Ta8Nb2VMo (I4/mmm) | PBEsol | volume per atom: 17.1 Å³/atom
C5FeO5 (C2/c) | r2SCAN+rVV10 | volume per atom: 14.7 Å³/atom; vs expt.: volume = 16.01 Å³/atom (diffraction)